When LiCa2AgF6 (#146) is calculated with PET-MAD-S 1.6 (machine-learned potential) (remark: without LO-TO splitting), the highest phonon wavenumber at q = 0 (without LO–TO splitting) is 417 cm-1.

When MgZr2Rh (P4mm) (at 4.5 GPa) is calculated with DFT (PBEsol) (remark: without LO-TO splitting), the highest phonon wavenumber at q = 0 (without LO–TO splitting) is 305 cm-1.

We ran r2SCAN meta-GGA on SrGa2O4 (#4) (remark: without LO-TO splitting) and found that its highest phonon wavenumber at q = 0 (without LO–TO splitting) is 791 cm-1.

When NbAs2 (#12) is calculated with PET-OMat-S (machine-learned potential) (remark: without LO-TO splitting), the highest phonon wavenumber at q = 0 (without LO–TO splitting) is 264 cm-1. In the lab, NbAs2 (C2/m) shows a highest zone-centre phonon of 300 cm⁻¹ (monoclinic, single crystal, 10 K, polarized Raman scattering).